Calculations on the (110) surface of TlInF3 in C2/m (16.7 Å film) with vdW-DF-cx yield a calculated energy gap of 2.25 eV.
With HSE06 hybrid DFT, we obtain for the (11-20) surface of TaW3N4 in #187 (4.3 Å film) a calculated energy gap of 0.00 eV.
With r2SCAN meta-GGA, we obtain for the (001) surface of Sc3Se2S in #71 (22.8 Å film) a calculated energy gap of 0.00 eV.
With HSE06 hybrid DFT, we obtain for the (100) surface of CaTiN2 in #59 (7.2 Å film) a calculated energy gap of 2.66 eV.
Calculations on the (100) surface of Ir4CuGa3 in #139 (8.5 Å film) with DFT (PBEsol) yield a calculated energy gap of 0.00 eV.
Calculations on the (110) surface of ordered LaIn0.5Ga0.5 in #123 (8.0 Å film) with HISS+SOC yield a calculated energy gap of 0.00 eV.
Calculations on the (110) surface of CaIr2Sn2 in #129 (4.4 Å film) with r2SCAN+rVV10 yield a calculated energy gap of 0.00 eV.
With r2SCAN+SOC, we obtain for the (110) surface of PdAuIn2 in #123 (4.7 Å film) a calculated energy gap of 0.00 eV.
With HSE06 hybrid DFT, we obtain for the (010) surface of lithium metazirconate in #65 (14.2 Å film) a calculated energy gap of 5.25 eV. In the lab, bulk Li2ZrO3 (C2/c) shows a smallest direct gap of 5.5 eV (powder, UV-vis diffuse reflectance).
With HSE06 hybrid DFT, we obtain for the (100) surface of TaRhNiCu in #119 (3.8 Å film) a calculated energy gap of 0.00 eV.
Calculations on the (101) surface of Nb4CoAs in #124 (7.8 Å film) with HSE06 hybrid DFT yield a calculated energy gap of 0.00 eV.
With r2SCAN meta-GGA, we obtain for the (10-10) surface of Ba2TiMnSe6 in #164 (6.0 Å film) (remark: not the ground state) a calculated energy gap of 0.00 eV.